Simulation summary

- GeIn<sub>2</sub>O<sub>8</sub>Zn<sub>3</sub> (Cm): SevenNet-0 (machine-learned potential) cell volume per atom 12.3 Å³/atom
- Ge<sub>3</sub>Si (P3m1), ε<sub>biax</sub> = -0.75% in the (0001) plane: DFT (LDA) cell volume per atom 21.2 Å³/atom
- SbScSeTe<sub>2</sub> (R3m): PBE+D3(BJ) cell volume per atom 27.7 Å³/atom
- Ba2TiPbO6 (Fm-3m): SevenNet-l3i5 (machine-learned potential) longitudinal wave velocity of the polycrystalline aggregate 5.830 km/s, polycrystalline shear wave velocity 3.300 km/s, Debye temperature (elastic) 445.6 K
- TaTi<sub>2</sub>VO<sub>8</sub> (tantalum titanium vanadium oxide) (Pmmm): DFT-PBEsol formation energy from the elements -2.87 eV/atom
- InAlO<sub>3</sub> (indium aluminum oxide) (R3m): DFT-r2SCAN (remark: doubtful: it includes the strain energy of another functional's geometry) formation energy from the elements -2.57 eV/atom
- CuAlTe<sub>2</sub> (copper aluminum ditelluride), nanosheet, +1.5% in-plane uniaxial strain perpendicular to the shortest lattice vector: DFT-PBEsol average nearest-neighbor distance ⟨d<sub>NN</sub>⟩ 2.651 Å, thickness between the outermost atoms 3.405 Å, shortest Al–neighbor distance in the first coordination shell 2.650 Å, longest Al bond length in the first coordination shell 2.881 Å, resulting in-plane strain in the transverse direction 0.004 %
- Co-Cu-In-Al compound Co<sub>2</sub>Cu<sub>2</sub>InAl (P-6m2): DFT-PBE formation energy from the elements 0.03 eV/atom
- Ti<sub>2</sub>PbSnO<sub>6</sub> (titanium lead tin oxide) (R-3): DFT-PBE formation energy from the elements -2.16 eV/atom
- HfZr<sub>3</sub>O<sub>8</sub> (hafnium zirconium oxide) (I-42m), at 3 GPa: HSE06@PBE computed electronic band gap 6.17 eV
- InN<sub>2</sub>P (P3m1), using the InBN<sub>2</sub> cell parameters: DFT-PBEsol computed electronic band gap 0.00 eV
- Mn<sub>2</sub>Ir<sub>4</sub>HgGe (manganese iridium mercury germanide) (R-3m), +3% equibiaxial strain in (0001), other strain components zero: PET-OMat-S (machine-learned potential) strain energy 35.48 meV/atom, mean biaxial stress (tension positive) 11.62 GPa
- GeSi<sub>2</sub> (P-3m1), ε<sub>biax</sub> = -1.2% in the (0001) plane: GFN1-xTB (tight binding) computed electronic band gap 0.33 eV
- Mg<sub>7</sub>ZnO<sub>8</sub> (magnesium zinc oxide) (P2/m), ε<sub>biax</sub> = +3% in the (010) plane: DFT-PBE cell length a 5.371 Å, b lattice parameter 2.976 Å, cell length c 10.29 Å, calculated density 3.728 g cm⁻³, average nearest-neighbor distance ⟨d<sub>NN</sub>⟩ 2.145 Å, shortest O–neighbor distance in the first coordination shell 2.134 Å
- GaAlN<sub>2</sub> (gallium aluminum nitride) (Pm), +2.4% equibiaxial strain in (010), other strain components zero: HSE06@PBE computed minimum direct band gap 3.778 eV
- InGaN<sub>2</sub> (indium gallium nitride) (P-4m2), ε<sub>biax</sub> = +1% in the (001) plane: GW (G₀W₀@PBE) computed minimum direct band gap 0.891 eV; vs experiment: In0.5Ga0.5N (alloy, wurtzite, P63mc): band gap 1.75 eV (film, 295 K, optical absorption)
- LaYAl<sub>2</sub>O<sub>6</sub> (lanthanum yttrium aluminum oxide) (R32), ε<sub>biax</sub> = -1.2% in the (0001) plane: PBE0@PBE computed minimum direct band gap 7.399 eV
- GeSb<sub>4</sub>Si<sub>2</sub> (P2<sub>1</sub>/m): DFT-PBE cell volume per atom 32.9 Å³/atom
- periclase (magnesium oxide), ε<sub>biax</sub> = +1.2% in the (111) plane: DFT-PBE strain energy 2.959 meV/atom, mean biaxial stress (tension positive) 4.351 GPa
- GaInSeTe (Cm), ε<sub>biax</sub> = +1.5% in the (100) plane: PBE+D3(BJ) longest Se bond length in the first coordination shell 2.668 Å, strain perpendicular to the (100) plane -1.196 %
- Hf<sub>5</sub>ZrN<sub>6</sub> (hafnium zirconium nitride) (P-6m2), ε<sub>biax</sub> = -1% in the (0001) plane: DFT-r2SCAN (remark: doubtful) strain energy 5.202 meV/atom
- GeO<sub>6</sub>Pb<sub>2</sub> (C222): MACE-MPA-0 (machine-learned potential) lowest zone-center optical phonon frequency (negative if imaginary) -104.5 1/cm
- GaIn<sub>6</sub>P<sub>7</sub> (gallium indium phosphide) (R3m), ε<sub>biax</sub> = -2.4% in the (0001) plane: GFN1-xTB (tight binding) strain energy 11.84 meV/atom, mean biaxial stress (tension positive) -3.100 GPa
- W-Ag compound WAg (Pm-3m): SCAN (remark: doubtful: it includes the strain energy of another functional's geometry) total energy with respect to the Cmmm structure 611.8 meV/atom
- ZnSiO<sub>3</sub> (zinc metasilicate) (Ibam): DFT-PBE formation energy from the elements -2.23 eV/atom; vs experiment: ZnSiO3 (phase not stated): formation enthalpy -1260 kJ/mol (298 K)
- sinoite (disilicon dinitride oxide): DFT-r2SCAN electron effective mass m* 0.44 mₑ
- Re<sub>4</sub>S<sub>5</sub>Te<sub>3</sub> (Pm): r²SCAN+rVV10 (remark: doubtful: it includes the strain energy of another functional's geometry) formation energy from the elements -0.24 eV/atom
- CsAgO (cesium silver oxide) (I4/mmm): PBE+rVV10L computed minimum direct band gap 1.441 eV
- La<sub>3</sub>Si<sub>2</sub> (lanthanum silicide) (P4/mbm): DFT-PBE electronic density of states near the Fermi level (within about 0.2 eV) 1.133 states/eV per atom
- SnSi<sub>9</sub> (tin silicide) (I-4m2), +1% [001] uniaxial strain, lateral dimensions fixed: DFT-PBEsol (remark: without LO-TO splitting) highest optical phonon frequency at Γ 486 1/cm
- omega-tantalum (P6/mmm): PET-MAD-S 1.6 (machine-learned potential) cell volume per atom 18.2 Å³/atom; vs experiment: Ta (P-421m): volume 18.44 Å³/atom (295 K, diffraction)
- Mg<sub>4</sub>O<sub>8</sub>PbSi (F-43m): DFT-PBEsol cell volume per atom 10.8 Å³/atom